We ran BLYP on monoclinic Sn2P2S6 (space group Pc, #7) (remark: it relaxed far from the starting structure) and found that its lattice constant a is 6.912 Å, its b is 12.490 Å, its c lattice constant is 14.394 Å and its β angle is 123.72 degrees. Experiment gives it a = 9.378, b = 7.488, c = 6.513 Å (ferroelectric monoclinic Pn, Pn setting, x-ray diffraction, on the paper's own axes).
We ran r2SCAN-L on chalcopyrite AgGaS2 and found that its ΔEf is -0.60 eV/atom. When AgGaS2 (I-42d) is measured, the formation enthalpy is -302.8 kJ/mol (298 K, EMF).
When CdTe (at the r2SCAN+rVV10 geometry) is calculated with r2SCAN with spin-orbit coupling, the theoretical electronic band gap is 0.96 eV. In experiments on it, the band gap is 1.44 eV (cubic, direct).
We ran LAK on zinc-blende HgSe (space group F-43m) and found that its ΔEf is -0.07 eV/atom. Experimentally, HgSe (F-43m) has a formation enthalpy of -10.4 kcal/mol (298 K).
We ran r2SCAN+D3, under hydrostatic pressure on scheelite-type BaMoO4 (space group I4_1/a, #88) and found that its K0 is 65 GPa. When it is measured, the bulk modulus is 56 GPa (scheelite, high-pressure synchrotron powder X-ray diffraction).
We ran revPBE+D3 on rocksalt RbBr and found that its long-wavelength transverse optical (TO) phonon frequency is 83.7 cm-1. In experiments on it, the zone-centre TO phonon is 88 cm⁻¹ (infrared reflectivity oscillator fit).
We ran PBEsol on NaCl-type CsF and found that its lattice constant a is 5.958 Å. As measured, it has a = 6.01 Å (cF8).
When rocksalt YS (space group Fm-3m, #225) is calculated with vdW-DF-cx, the mean atomic volume is 20.5 Å³/atom. Experimentally, it has a volume of 20.65 Å³/atom (diffraction).
When paratellurite (TeO2) is calculated with PBEsol (remark: of the electrons alone, at long wavelengths), the refractive index n is 2.46 and the birefringence is 0.168. As measured, TeO2 (P41212) has a refractive index of 2.26 (at 633 nm) and a size of the birefringence of 0.16 (paratellurite, single crystal, at 589 nm).
We ran rev-vdW-DF2 on hexagonal SmPd2Al3 (space group P6/mmm, #191) and found that its P-wave velocity is 5.37 km/s, its shear wave velocity is 2.99 km/s and its Debye characteristic temperature is 379 K.
When InGaO3 II (single point on the r2SCAN geometry) is calculated with HSE06 with spin-orbit coupling, the theoretical electronic band gap is 3.28 eV. Experimentally, InGaO3 (β-Ga2O3 type, C2/m) has a band gap of 3.3 eV (approximate).
We ran PBE on hexagonal perovskite Ba5Ta4O15 and found that its high-frequency relative permittivity is 4.71.
We ran B3LYP on claudetite (As2O3) (space group P2_1/c, #14) (remark: it relaxed far from the starting structure) and found that its ΔEf is -1.25 eV/atom. As measured, it has a formation enthalpy of -653 kJ/mol (monoclinic, 298 K).
We ran r2SCAN on chalcopyrite AgAlTe2 and found that its mean atomic volume is 30.7 Å³/atom. As measured, it has a volume of 29.31 Å³/atom (diffraction).
We ran BLYP on cubic EuTiO3 (space group Pm-3m, #221) and found that its K0 is 167 GPa. Experimentally, EuTiO3 (Pm-3m) has a bulk modulus of 180.9 GPa (cubic perovskite, powder, 300 K, high-pressure x-ray diffraction).
When hexagonal Sc3In (space group P6_3/mmc, #194) is calculated with B3LYP, the lattice constant a is 6.422 Å and the c lattice constant is 5.265 Å. Measurements on it find a = 6.421 Å (Ni3Sn type).